DFT results

Formula  Symmetry  System  Method  Remark  Result  observed
BeRbCl3  Cmc2_1  +2.4% [001] uniaxial strain  r2SCAN+D3(BJ)  -  energy relative to the unstrained cell 1.834 meV/atom; uniaxial stress, positive in tension 0.939 GPa  -
mohite (dicopper tin trisulfide)  -  pressurized to 6 GPa  HISS  -  calculated band gap 1.54 eV  -
Al4NAs3  Amm2  -  PET-OMAD-S (machine-learned potential)  -  lowest optical phonon at the zone centre (negative if imaginary) 48.18 cm⁻¹  -
In3Ru  P4_2/mnm  biaxially strained by +2% in the (110) plane, cell otherwise fixed  HSE06  -  calculated band gap 0.57 eV  -
Mo2Cr3Fe  R-3m  -1.5% uniaxial strain along [11-20]  PET-OMat-S (machine-learned potential)  -  lowest optical phonon at the zone centre (negative if imaginary) 129.2 cm⁻¹  -
TiLaAgO4  P4/nmm  -  r2SCAN  -  volume 13.9 Å³/atom  volume 13.31 Å³/atom (diffraction)
Cu2CdSiSeTe3  Cm  -1% uniaxial strain along [100]  HSE06  -  calculated smallest direct gap 1.282 eV; energy relative to the unstrained cell 0.542 meV/atom; uniaxial stress, positive in tension -0.647 GPa  -
SnNi3  P6_3/mmc  biaxially strained by -0.8% in the (10-10) plane  r2SCAN  without LO-TO splitting  highest zone-center phonon frequency 280 cm-1  -
ZrLiNO  Pmmn  -  SCAN  -  mean electron effective mass 0.72 m_e  -
Sn4Sr3BaO12  P4/mmm  -  PBEsol  -  bulk modulus 156 GPa  -
Pt4FeMnTi2  Cmmm  -  PBEsol  -  formation energy -0.70 eV/atom  -
TiBi2SrO6  R3  pressurized to 4 GPa  r2SCAN  -  lattice constant a 5.869 Å; lattice constant c 14.28 Å; density 7.596 g/cm³; mean distance to the nearest neighbour 2.076 Å; mean distance from the Ti site to its 6 nearest neighbours 1.999 Å  -
CdLiCsF6  P312  -  r2SCAN  without LO-TO splitting  highest zone-center phonon frequency 449 cm-1  -
Pt2Zr4CN  P-3m1  -  r2SCAN+SOC  -  volume 16.1 Å³/atom  -
Ga6PtCa  P4/mmm  -  optB86b-vdW  -  density of states within about 0.2 eV of the Fermi level 0.298 states/eV per atom  -
ordered Cd0.75Hg0.25Te  R3m  pressurized to 0.5 GPa  r2SCAN  -  lowest optical phonon at the zone centre (negative if imaginary) 19.18 cm⁻¹  -
Al4Co3Ir  P4/mmm  -  mBEEF  -  volume 11.7 Å³/atom  -
MnCr3Hf2  R-3m  +3.6% [11-20] uniaxial strain  vdW-DF3-opt1  -  volume 14.3 Å³/atom  -
Bi3YO4Se2  Amm2  biaxially strained by +1% in the (001) plane, cell otherwise fixed  HSE06  -  calculated band gap 2.00 eV  -
Cd2Hg2ZnS5  Imm2  -  r2SCAN  without LO-TO splitting  highest zone-center phonon frequency 297 cm-1  -
ZrHfCS  P6_3mc  -  LDA  -  calculated band gap 0.00 eV  -
Rb2Cs2OIBr  I4mm  -  PBEsol  without LO-TO splitting  highest zone-center phonon frequency 238 cm-1  -
BiIn2Au2Sb  P-4m2  biaxially strained by +1% in the (001) plane  PBEsol  -  volume 25.4 Å³/atom  -
CaAgSi3  I4mm  -  r2SCAN  -  phonon-limited resistivity at 300 K 29.8 μΩ cm  -
SiBiSe3  P-31m  on the lattice of SiBiTe3  rVV10  -  lowest optical phonon at the zone centre (negative if imaginary) 29.22 cm⁻¹  -
AlCa2Sr  P4/mmm  -  HSE12s  -  bulk modulus 20 GPa  -
ZnV3  Pm-3n  keeping the V3Au lattice  WC  -  calculated band gap 0.00 eV  -
Al2PdIr2FeTi2  P-4m2  -  SevenNet-l3i5 (machine-learned potential)  -  lowest optical phonon at the zone centre (negative if imaginary) 25.10 cm⁻¹  -
Al3PtRh2  P4/mmm  -  PBEsol  -  density of states within about 0.2 eV of the Fermi level 0.430 states/eV per atom; Drude plasma energy (mean over directions) 5.532 eV; Drude plasma energy (in the basal plane) 6.140 eV; Drude plasma energy (along c) 4.050 eV; resistivity times mean free path, ρλ (mean over directions) 10.95 10⁻¹⁶ Ω m²; resistivity times mean free path, ρλ (in the basal plane) 8.420 10⁻¹⁶ Ω m²  -
ZnCuRhAu  F-43m  -  r2SCAN  -  density of states within about 0.2 eV of the Fermi level 0.202 states/eV per atom; mean Fermi velocity 8.612 10⁵ m/s; Drude plasma energy (mean over directions) 5.439 eV; resistivity times mean free path, ρλ (mean over directions) 14.84 10⁻¹⁶ Ω m²  -
Nb2TiBaO8  P-3m1  -  PBEsol  -  bulk modulus 71 GPa  -
tricopper nitride (Cu3N)  Pm-3m  biaxially strained by +0.75% in the (001) plane  PBEsol+U  -  energy relative to the unstrained cell 1.287 meV/atom; mean in-plane stress, positive in tension 2.173 GPa  -